Computed values

At the DFT-r2SCAN level, the indium copper oxide InCu₇O₄ in C2/m, No. 12 shows a computed electronic band gap of 0.51 eV.

At the DFT-r2SCAN level, the lead mercury sulfide Pb₃HgS₄ in P3m1, No. 156 shows a cell volume per atom of 32.5 Å³ per atom.

According to MACE-MPA-0 (machine-learned potential), zinc-blende ZnSe (+3% isotropic strain within the (001) plane) (remark: without LO-TO splitting) has a highest Γ-point phonon frequency of 184 cm-1. Experimentally, unstrained ZnSe (zinc blende, F-43m) has a highest zone-centre phonon of 205 cm⁻¹ (powder, 300 K, Raman scattering).

According to MS2, rock-salt VC in Fm-3m has a D(E) averaged from about 0.2 eV below to about 0.2 eV above EF of 0.542 states/eV per atom and an average band velocity magnitude at EF of 4.850 10⁵ m/s.

According to DFT-r2SCAN, hexagonal WO3 in P6/mmm has a cell volume per atom of 15.1 Å³ per atom. Experimentally, WO3 (P6/mmm) has a volume of 14.99 Å³/atom (diffraction).

According to DFT-PBE, ordered AlP₀.₅As₀.₅ in R3m, No. 160 has an elastic tensor component C13 of 37.32 GPa, an elastic tensor component C33 of 149.4 GPa, an elastic tensor component C44 of 38.27 GPa, a Hill-averaged Poisson ratio of 0.257, a Vickers hardness predicted by an empirical model of 6.540 GPa and a polycrystalline longitudinal sound velocity of 6.648 km s⁻¹.

At the DFT-PBEsol level, gamma-TiAl (remark: without LO-TO splitting) shows a highest Γ-point phonon frequency of 312 cm-1.

According to PET-OMAD-S+D3(BJ) (machine-learned potential), the lead fluoride PbF₂ in P4₂/mnm, No. 136 (at a pressure of 2.5 GPa) (remark: without LO-TO splitting) has a highest Γ-point phonon frequency of 401 cm-1. In the lab, PbF2 (Fm-3m) at ambient pressure shows a highest zone-centre phonon of 257 cm⁻¹ (300 K, Raman scattering).

At the r2SCAN+D4 level, Ga3Al3N5P in P3m1 shows a D(E) averaged from about 0.4 eV below to about 0.4 eV above EF of 0.034 states/eV per atom.

At the SevenNet-l3i5 (machine-learned potential) level, the lanthanum aluminum boride LaAl₂B in P6₂22, No. 180 shows a formation energy from the elements of -0.23 eV atom⁻¹.

At the DFT-r2SCAN level, Zn5Hg2SeTe6 in Imm2 shows a crystallographic density Dx of 6.343 g/cc, a mean NN distance of 2.623 Å, a unit-cell parameter a of 4.358 Å, a lattice constant b of 30.63 Å, a cell parameter along the c axis of 6.168 Å and a mean Zn-site bond distance (CN = 4) of 2.624 Å.

At the GFN1-xTB (tight binding) level, NbSSe in P-3m1 shows a cell volume per atom of 17.0 Å³ per atom.